{"compound": "Ca2YW2O12As", "space_group": "I41/a", "experimental value": "volume 12.41 Å³/atom (293 K, diffraction)", "method": "r²SCAN+rVV10", "volume [Å³ per atom]": 12}
{"compound": "CoH", "space_group": "Fm-3m", "method": "r²SCAN", "volume [Å³ per atom]": 7}
{"compound": "LiIO3", "space_group": "P63", "experimental value": "volume 13.44 Å³/atom (diffraction)", "method": "r²SCAN", "volume [Å³ per atom]": 13}
{"compound": "V2Si2O7", "space_group": "P-1", "method": "r²SCAN", "volume [Å³ per atom]": 11}
{"compound": "NbV2S", "space_group": "I-42m", "method": "r²SCAN", "volume [Å³ per atom]": 14}
{"compound": "ZnRbPO4", "space_group": "P21", "method": "r²SCAN", "volume [Å³ per atom]": 15}
{"compound": "TiSn4O10", "space_group": "P-421m", "method": "r²SCAN+rVV10", "volume [Å³ per atom]": 12}
{"compound": "MoTiN2", "space_group": "R-3m", "method": "r²SCAN", "volume [Å³ per atom]": 10}